{"compound": "Ti3Cr2PdGe3", "space_group": "Amm2", "method": "r²SCAN", "average volume per atom [Å³/atom]": 15}
{"compound": "beryllium difluoride (BeF2)", "space_group": "Ia-3d", "method": "r2SCAN0", "average volume per atom [Å³/atom]": 12, "measured": "BeF2 (P6222): volume = 12.43 Å³/atom (diffraction)"}
{"compound": "La2Sn2O5", "space_group": "P-1", "method": "r2SCAN+rVV10", "magnetization M [μ_B/atom]": 0.0}
{"compound": "Li3WO4(OH)", "space_group": "P-1", "method": "HSE06", "theoretical band-gap energy [eV]": 5.3}
{"compound": "FePdSi", "space_group": "Pnma", "method": "r²SCAN", "average volume per atom [Å³/atom]": 13}
{"compound": "MgB2C6", "space_group": "P21/c", "method": "diffusion Monte Carlo on cohesion (with LDA's fixed nodes)", "diffusion Monte Carlo cohesive energy [eV atom⁻¹]": 6.65}
{"compound": "CuAsO3", "space_group": "C2/m", "method": "r²SCAN", "average volume per atom [Å³/atom]": 11}
{"compound": "Fe20TiO32", "space_group": "R32", "method": "r2SCAN+U", "magnetization M [μ_B/atom]": 0.4}
{"compound": "Zn5Ta2O5", "space_group": "P1", "method": "the learned potential PET-MAD, at its own relaxed structure and not DFT's", "V_0 (MLIP-relaxed structure) [Å³/atom]": 13.93, "MLIP formation energy (MLIP-relaxed structures) [eV atom⁻¹]": -1.691, "ML-potential decomposition energy (negative if stable, all structures relaxed with the same potential) [meV atom⁻¹]": 113}
{"compound": "Y2FeS5", "space_group": "P-1", "method": "HSE06+D3", "heat of formation [eV atom⁻¹]": -1.7}
{"compound": "boron fluoride oxide (BOF)", "space_group": "Pnma", "method": "the RPA on formation and cohesion (on r2SCAN's orbitals)", "formation energy from exact exchange plus RPA correlation (EXX+RPA) [eV atom⁻¹]": -2.73, "cohesive energy in the random-phase approximation [eV atom⁻¹]": 5.66, "measured": "B3O3F3 (phase not stated): formation enthalpy = -2454 kJ/mol, or -2.826 eV/atom (298.15 K, solution calorimetry)"}
{"compound": "Cr4SeS5", "space_group": "C2", "method": "r2SCAN+rVV10", "average volume per atom [Å³/atom]": 17}
{"compound": "CaThAu2Sn2", "space_group": "P-4m2", "method": "HSE06", "remark": "without spin-orbit coupling", "theoretical band-gap energy [eV]": 0.2}
{"compound": "Ti7SiN8", "space_group": "Fm-3m", "method": "r²SCAN", "modulus of rigidity [GPa]": 177, "tensile modulus [GPa]": 441}
{"compound": "Ni2TiSiO6", "space_group": "P21/c", "method": "r2SCAN+U", "average volume per atom [Å³/atom]": 10}
{"compound": "Nb3NiSi2", "space_group": "Pmc21", "method": "r²SCAN", "heat of formation [eV atom⁻¹]": -0.6}
{"compound": "CaFe2TeO6", "space_group": "Cmc21", "method": "r2SCAN+U", "max. atomic moment [Bohr magnetons]": 3.76, "magnetization [T]": 0.00, "energy gain of the FM state over the most stable alternative spin configuration [meV per magnetic atom]": -197.3}
{"compound": "Mn2RhPt", "space_group": "Pmmm", "system": "(102) surface", "method": "r²SCAN", "work function φ [eV]": 4.5}
{"compound": "CaSmAlTiO6", "space_group": "Pc", "method": "B3LYP", "remark": "4f levels left out", "theoretical minimum direct band gap [eV]": 5.19, "theoretical SOC-corrected band gap [eV]": 5.17}
{"compound": "nickel disulphide (NiS2)", "space_group": "Pnnm", "system": "(101) slab", "method": "r2SCAN+rVV10", "VBM depth below vacuum [eV]": 5.1}
{"compound": "GaRhWO6", "space_group": "P42nm", "method": "r2SCANh", "average volume per atom [Å³/atom]": 10}
{"compound": "full-Heusler Ba2AuSb", "method": "DD-r2SCANH with spin-orbit coupling", "theoretical band-gap energy [eV]": 1.0}
{"compound": "MnFe2P3", "space_group": "Pnma", "method": "r²SCAN", "density ρ [g cm⁻³]": 6.15, "energy above the convex hull of competing phases [meV atom⁻¹]": 11, "cohesive energy E_c [eV atom⁻¹]": 4.26, "electronic DOS g(E_F) [per eV per atom]": 0.31}
{"compound": "MnMoN", "space_group": "P4/nmm", "method": "r²SCAN", "magnetization M [μ_B/atom]": 0.0}
{"compound": "tungsten triselenide (WSe3)", "space_group": "P212121", "method": "r2SCAN+rVV10", "average volume per atom [Å³/atom]": 24}
{"compound": "Ni2SbTe", "space_group": "P-6m2", "method": "r²SCAN", "density ρ [g cm⁻³]": 8.60, "energy above the convex hull of competing phases [meV atom⁻¹]": 42, "cohesive energy E_c [eV atom⁻¹]": 3.73, "electronic DOS g(E_F) [per eV per atom]": 0.59}
{"compound": "(111) Na2VCoH6 surface", "space_group": "Fm-3m", "method": "r2SCAN+rVV10", "surface formation energy [J/m^2]": 0.8}
{"compound": "AgSbTe3", "space_group": "R-3m", "method": "r2SCAN+rVV10", "magnetization M [μ_B/atom]": 0.0}
{"compound": "KSrTiRuO6", "space_group": "Pmmm", "method": "r²SCAN", "density ρ [g cm⁻³]": 5.20, "energy above the convex hull of competing phases [meV atom⁻¹]": 13, "cohesive energy E_c [eV atom⁻¹]": 5.50}
{"compound": "ScAl2N3", "space_group": "P3m1", "method": "r²SCAN", "magnetization M [μ_B/atom]": 0.0}
{"compound": "FeGe", "space_group": "I-4m2", "method": "r²SCAN", "density ρ [g cm⁻³]": 7.01, "energy above the convex hull of competing phases [meV atom⁻¹]": 390, "cohesive energy E_c [eV atom⁻¹]": 3.93, "electronic DOS g(E_F) [per eV per atom]": 0.47}
{"compound": "Au3GaO4", "space_group": "P-1", "method": "AFQMC on cohesion (with the RPA's size correction)", "E_coh (AFQMC) [eV atom⁻¹]": 3.66, "fraction of the cohesive energy due to electron correlation [%]": 63}